First-principles data

Q: What does r2SCAN give for YFe3 in R-3m, no. 166?
A: The average volume per atom is 16 Å³/atom.

Q: What does BLYP give for CsYCdSe3 in Cmcm, no. 63?
A: The average volume per atom is 35 Å³/atom.
In the lab, it shows a volume of 30.91 Å³/atom (153 K, diffraction).